DFT results

Pb₃Sn₂Se₂Te₃ (I4mm, tetragonal), at a pressure of 4 GPa by DFT (PBE) -> (V − V0)/V0 -8.503 %
L10 AuCu (P4/mmm, tetragonal), at a pressure of 4.5 GPa by DFT (PBE) -> atomic volume 15 Å³/atom; vs experiment: AuCu (P4/mmm) at ambient pressure: volume = 14.39 Å³/atom (diffraction)
AgCuSn₂ (Pnnm, orthorhombic) by WC (remark: without LO-TO splitting) -> ω_max(Γ) 224 cm-1
ScAs (P63/mmc), started as NiAs type by WC -> mean density of states in a window of roughly ±0.2 eV centred on EF 0.187 states/eV per atom
gold by DFT (PBEsol) -> mean density of states in a window of roughly ±0.2 eV centred on EF 0.295 states/eV per atom, ⟨vF⟩ 13.10 10⁵ m/s, single-crystal elastic constant C11 184.0 GPa, single-crystal elastic constant C12 170.3 GPa; vs experiment: C11 = 186 GPa (fcc), C12 = 157 GPa (single crystal, 298 K, adiabatic)
NbW2MoSe8 (Pmm2), -1.5% uniaxial strain along [001] by GFN1-xTB (tight binding) -> mean density of states in a window of roughly ±0.4 eV centred on EF 0.304 states/eV per atom, E_strain 1.855 meV/atom, applied uniaxial stress (σ > 0 for tension) -2.167 GPa
InAl₃O₆ (R3, rhombohedral), +3% isotropic strain within the (11-20) plane by DFT (PBEsol) -> E_strain 19.16 meV/atom, average in-plane stress (σxx + σyy)/2 (tensile > 0) 10.59 GPa
SnSSe (P3m1) by DFT (LDA) -> atomic volume 23 Å³/atom
Co₈Si₃Ge (Pm, monoclinic), FM ordering by DFT (PBEsol) -> mean density of states in a window of roughly ±0.4 eV centred on EF 1.000 states/eV per atom, electron spin polarization in an energy window around EF -6.36 %, largest local spin magnetic moment μ_spin 0.326 μ_B
In₂GaAlO₆ (P-6m2, hexagonal), at a pressure of 4 GPa by DFT (PBEsol) -> computed E_gap 2.2 eV
PbSiAs2 (R3m) by DFT (LDA) -> atomic volume 28 Å³/atom
Mg₂CoZnO₄ (P4mm, tetragonal) by DFT (PBEsol) (remark: not the ground state) -> net magnetization 0.4 μB per atom
Al5InAs3P3 (P1), +2.4% uniaxial strain along [100] by GFN1-xTB (tight binding) -> E_strain 3.125 meV/atom, applied uniaxial stress (σ > 0 for tension) 1.903 GPa
Ga₆P₅As (P3m1, trigonal) by PBE0 -> computed E_gap 2.7 eV
ReRu (P3m1, trigonal) by PET-OMat-S (machine-learned potential) -> Voigt–Reuss–Hill shear modulus 158.1 GPa, Young's modulus (Voigt–Reuss–Hill average) 404.8 GPa, single-crystal elastic constant C11 500.8 GPa, single-crystal elastic constant C12 221.6 GPa, single-crystal elastic constant C13 186.0 GPa, single-crystal elastic constant C33 576.4 GPa
V₂MnCoP₂ (R3m, rhombohedral) by DFT (PBE) -> atomic volume 13 Å³/atom